Simulation summary

Compound  Space group  Method  Bulk modulus B [GPa]  expt.
VNb3O8  Cm, No. 8  r2SCAN+U  152  -
Co2As  P-62m  DFT (r2SCAN)  167  -
Rb2Si4O9  P6_3/m, No. 176  DFT (r2SCAN)  101  -
VNb4Ge3  I4/mcm, No. 140  DFT (r2SCAN)  184  -
ScZrNi4In2  P-6m2  DFT (r2SCAN)  135  -
AgLa2O2  I4/mmm, No. 139  DFT (r2SCAN)  61  -
In4Pt2YCa  Amm2, No. 38  DFT (r2SCAN)  88  -
monoclinic InSe  -  r2SCAN+rVV10  31  bulk modulus 44 GPa (equation-of-state fit)
V7Ti  R-3m, No. 166  DFT (r2SCAN)  124  -
Mn8VNb3  P1, No. 1  DFT (r2SCAN)  102  -
IrRh3Ca2  R-3m, No. 166  DFT (r2SCAN)  146  -
Mo2V13  P-1, No. 2  DFT (r2SCAN)  166  -